Simulation summary

Experiment gives PtTe2 (1T monolayer, P-3m1) a band gap of 0.51 eV (monolayer, film, scanning tunneling spectroscopy). When platinum ditelluride in Pa-3, cubic is calculated with HSE06+D3(BJ), the calculated band gap is 0.00 eV.